Simulation summary

Formula, Space group, Case, Theory, Remark, Cell volume per atom [Å³ per atom], experiment
Cs2KCuF6, Fm-3m, -2.4% biaxial strain in the (111) plane, WC, -, 16.9, -
tetragonal CaMgS2, P4/mmm, +3.6% (001) biaxial strain, PBEsol, -, 21.2, -
RuPtAl2, P4/mmm, -, MACE-MPA-0 (machine-learned potential), -, 13.9, -
monoclinic AlB3SbAs3, Pm, -, r2SCAN, -, 17.0, -
orthorhombic Li3ClI2, Imm2, -, PBEsol, -, 27.4, -
tetragonal Fr2CdH4, I4/mmm, -, r2SCAN, -, 21.5, -
monoclinic Fe2Bi2O7, C2/m, -, PBEsol, -, 15.5, -
CsK2RbAu2P2, Pm, -1% biaxial strain in the (001) plane, HSE06, -, 31.2, -
orthorhombic PdCd2Ga, Fmmm, -, PET-OMat-S (machine-learned potential), -, 18.8, -
hexagonal CaYPd4Al2, P-6m2, -, r2SCAN, -, 19.1, -
KSrMg4, F-43m, -, mBEEF, -, 32.4, -
orthorhombic Lu2Rh2Sb, Immm, -, optB88-vdW, -, 20.4, -
Ti3MoCo2, P4/mmm, -, SevenNet-0 (machine-learned potential), -, 14.1, -
corundum-type Mn2O3, -, -, PBEsol, doubtful, 8.8, Mn2O3 (Ia-3): volume 10.44 Å³/atom (diffraction)
orthorhombic SrMgPtSi2, F222, -, PET-OMat-S (machine-learned potential), -, 19.6, -
orthorhombic Ga5P2As3, Imm2, -, PET-OMat-S+D3(BJ) (machine-learned potential), -, 21.8, -